First-principles data

β-FeSe (P4/nmm) by vdW-DF3-opt2 => sound velocity, longitudinal 3.37 km s⁻¹, transverse sound velocity 2.02 km s⁻¹, Debye characteristic temperature 235 K [lab value: Debye temperature = 210 K (calorimetric, specific heat)]
Th7Rh3 (P63mc) by optB88-vdW => unit-cell parameter a 10.046 Å, c 6.299 Å [lab value: a = 10.031, c = 6.287 Å (D102)]
YAu3 (Pmmn) by r2SCAN => crystal cohesive energy 4.34 eV per atom
A15 Cr3Ga (Pm-3n) by vdW-DF2 => spin moment per Cr atom 0.00 μ_B
cubic perovskite cesium calcium chloride, geometry optimized at the r²SCAN+rVV10 level by HISS => theoretical energy gap 7.5 eV
M'-YTaO4 (P2/c) by BEEF-vdW => ΔEf -3.3 eV per atom [lab value: formation enthalpy = -2067 kJ/mol (M' monoclinic, powder, 298 K, oxide melt solution calorimetry with literature oxide enthalpies)]
enargite-type copper thiophosphate by revTPSS => atomic volume 17 A^3/atom [lab value: volume = 17.52 Å³/atom (diffraction)]
hcp thulium (P63/mmc) by MS2 (remark: 4f moments left out) => magnetization M 0.0 Bohr magnetons per atom [lab value: saturation moment per atom = 7 μB (extrapolated to 0 K)]
Heusler Co2FeGe (Fm-3m) by r2SCAN => unit-cell parameter a 5.700 Å [lab value: a = 5.738 Å (298 K)]
antimony telluroiodide (C2/m) by PBE0 => ΔEf -0.3 eV per atom [lab value: formation enthalpy = -55.9 kJ/mol (at 298 K, by electromotive force measurements)]
B2 cesium chloride by MS2 => isotropic shear modulus 10.1 GPa, aggregate Young's modulus 25.3 GPa, ν (polycrystalline) 0.257, elastic tensor component C11 36.1 GPa, elastic tensor component C12 7.9 GPa, elastic tensor component C13 7.9 GPa [lab value: shear modulus = 10 GPa, Young's modulus = 25 GPa, Poisson's ratio = 0.27 (cubic, 293 K, polycrystal average from single-crystal data), C11 = 36.44 GPa (single crystal, 298 K), C12 = 9.2 GPa (CsCl structure, single crystal, 298 K, adiabatic, ultrasonic)]
Co2FeSi (Fm-3m) by r2SCAN => ΔEf -0.4 eV per atom [lab value: formation enthalpy = -154 kJ/mol (powder, 298 K, high-temperature direct synthesis calorimetry)]
GdFe3(BO3)4 (R32) by vdW-DF-cx => isotropic shear modulus 46.1 GPa, aggregate Young's modulus 127 GPa, ν (polycrystalline) 0.374, elastic tensor component C11 300 GPa, elastic tensor component C12 183 GPa, elastic tensor component C13 104 GPa
cobalt monoboride (Pnma) by PBE+D3 => unit-cell parameter a 5.106 Å, unit cell dimension b 3.040 Å, c 3.888 Å [lab value: a = 5.25, b = 3.042, c = 3.956 Å (powder X-ray diffraction, on the paper's own axes)]
C15 RbBi2 by LAK => atomic volume 40 A^3/atom
AsI3 (R-3) by B3LYP (remark: it relaxed far from the starting structure) => ΔEf -0.2 eV per atom [lab value: formation enthalpy = -58.2 kJ/mol (D0_5, trigonal, 298 K)]
cubic perovskite TlMnCl3 (Pm-3m) by r²SCAN+rVV10, corrected for spin-orbit coupling => ΔEf -1.5 eV per atom
calcite-type vanadium borate (R-3c) by vdW-DF-cx => spin moment per V atom 1.57 μ_B
V2CAs (P63/mmc) by HSEsol => spin moment per V atom 0.00 μ_B
wurtzite cadmium sulfide by rVV10 (remark: without LO-TO splitting) => ω_max(Γ) 283 cm-1 [lab value: CdS (F-43m): highest zone-centre phonon = 246 cm⁻¹ (film, 4.1 nm, 100 K, in situ resonant Raman)]
Y211 (Pnma) by HSE06 (remark: of the electrons alone, at long wavelengths) => index of refraction 2.04, birefringence Δn 0.0534
KYbW2O8 (C2/c) by PBE+D3 => ΔEf -2.4 eV per atom
sylvanite (AgAuTe4) by r²SCAN+rVV10, at 300 K with vibrations => atomic volume 29 A^3/atom [lab value: volume = 27.81 Å³/atom (diffraction)]
sodium metasilicate (Cmc21), at the r2SCAN geometry by RPA => crystal cohesive energy 4.93 eV per atom
LiF (Fm-3m) by r²SCANh (remark: without LO-TO splitting) => ω_max(Γ) 322 cm-1 [lab value: highest zone-centre phonon = 305.2 cm⁻¹]
CsSmGeSe4 (P212121) by PBE0 (remark: 4f levels left out) => theoretical minimum direct energy gap 3.33 eV [lab value: band gap = 2.2 eV (orthorhombic)]
Cs3Bi2I6Cl3 (P-3m1) by r2SCAN => unit-cell parameter a 8.342 Å, c 10.123 Å [lab value: a = 8.244, c = 10.034 Å (trigonal layered <111> halide perovskite, 300 K, synchrotron powder XRD refinement)]
bismuth tellurochloride (P63mc) by revPBE+D3 => atomic volume 32 A^3/atom
InSb2S4Cl (C2/m) by B3LYP => atomic volume 29 A^3/atom [lab value: volume = 24.32 Å³/atom (293 K, diffraction)]
Bi3O4Cl (C2/c) by BLYP => ΔEf -1.2 eV per atom
trirutile cobalt antimonate by revPBE => ΔEf -1.1 eV per atom
strontium metatantalate (Pnma) by r²SCAN+D4 => theoretical energy gap 3.9 eV [lab value: band gap = 4.4 eV (orthorhombic)]